{"compound": "tetragonal HfWO5", "space_group": "I4mm", "system": "pressure: 20 GPa", "method": "PBEsol", "mean atomic volume [A^3/atom]": 13.7}
{"compound": "Tm4CrSi", "space_group": "P4/mcc", "method": "PBE", "mean atomic volume [A^3/atom]": 24.5}
{"compound": "monoclinic ordered Mg0.25Zn0.75O", "space_group": "Cc", "system": "(001) in-plane biaxial strain of -2%", "method": "rigid-ion Morse (force field)", "mean atomic volume [A^3/atom]": 11.6}
{"compound": "rhombohedral PdAuAgBi", "space_group": "R-3m", "system": "pressure: 20 GPa", "method": "PBEsol", "mean atomic volume [A^3/atom]": 16.6}
{"compound": "tetragonal germanium oxide", "method": "PET-OMAD-S (machine-learned potential)", "mean atomic volume [A^3/atom]": 9.4, "measured": "volume = 9.26 Å³/atom (diffraction)"}
{"compound": "orthorhombic nickel monosilicide", "space_group": "Pnma", "system": "pressure: 12 GPa", "method": "SevenNet-l3i5 (machine-learned potential)", "mean atomic volume [A^3/atom]": 11.5, "measured": "NiSi (Pnma) at ambient pressure: volume = 12.10 Å³/atom (diffraction)"}
{"compound": "Ga2Al2PSb3", "space_group": "Pm", "system": "+1.5% biaxial strain in the (001) plane", "method": "PBEsol", "mean atomic volume [A^3/atom]": 27.2}
{"compound": "cubic perovskite lead metastannate", "method": "PBE", "mean atomic volume [A^3/atom]": 14.1, "measured": "PbSnO3 (Fd-3m): volume = 15.39 Å³/atom (diffraction)"}
{"compound": "trigonal silicon dioxide", "space_group": "P3121", "system": "pressure: 9 GPa", "method": "PBE", "mean atomic volume [A^3/atom]": 11.2, "measured": "SiO2 (P3221) at ambient pressure: volume = 12.57 Å³/atom (diffraction)"}
{"compound": "PbCdSSe", "space_group": "R3m", "method": "PBE", "mean atomic volume [A^3/atom]": 25.1}
{"compound": "orthorhombic WRuO4", "space_group": "Cmmm", "system": "(001) in-plane biaxial strain of -1.2%", "method": "PBE", "mean atomic volume [A^3/atom]": 11.0}
{"compound": "Al3P2As", "space_group": "P3m1", "system": "+1.5% uniaxial strain along [1-100]", "method": "PBEsol", "mean atomic volume [A^3/atom]": 21.4}
{"compound": "trigonal silicon dicarbide", "space_group": "P-3m1", "system": "(0001) in-plane biaxial strain of -1%", "method": "non-SCC DFTB (tight binding)", "mean atomic volume [A^3/atom]": 9.2}
{"compound": "LiAsF4", "space_group": "C2/m", "method": "r²SCAN+D3(BJ)", "mean atomic volume [A^3/atom]": 12.3}
{"compound": "tetragonal ordered BaZr0.5Ti0.5O3", "space_group": "P4mm", "method": "WC", "mean atomic volume [A^3/atom]": 13.8}
{"compound": "tetragonal SnSrTi2O6", "space_group": "P4mm", "method": "PBE+U", "remark": "doubtful: it relaxed to a cell whose proportions differ from the given one's by over 8%", "mean atomic volume [A^3/atom]": 12.5}
{"compound": "orthorhombic Ga3AsSb2", "space_group": "Imm2", "method": "PBE+D3", "mean atomic volume [A^3/atom]": 27.5}
{"compound": "CuO", "space_group": "P42/mmc", "method": "PBE", "mean atomic volume [A^3/atom]": 11.3, "measured": "CuO (C2/c): volume = 10.13 Å³/atom (diffraction)"}
{"compound": "Hg4S3Te", "space_group": "Cm", "system": "at 4 GPa", "method": "PBE", "mean atomic volume [A^3/atom]": 26.2}
{"compound": "monoclinic ordered CuGaS0.5Se1.5", "space_group": "C2", "method": "PET-OMat-S (machine-learned potential)", "mean atomic volume [A^3/atom]": 21.7}
{"compound": "TiNb2TaC4", "space_group": "P2/m", "system": "+2.4% uniaxial strain along [010]", "method": "r2SCAN", "mean atomic volume [A^3/atom]": 11.1}
{"compound": "cubic Ba2TiMoO6", "space_group": "Fm-3m", "method": "PBEsol", "mean atomic volume [A^3/atom]": 12.8}
{"compound": "monoclinic ordered Mg0.25Zn0.5Cd0.25O", "space_group": "Pm", "method": "PBE", "mean atomic volume [A^3/atom]": 13.5}
{"compound": "tetragonal ordered Sn0.5Ge0.5", "space_group": "I-4m2", "method": "r2SCAN", "mean atomic volume [A^3/atom]": 23.0}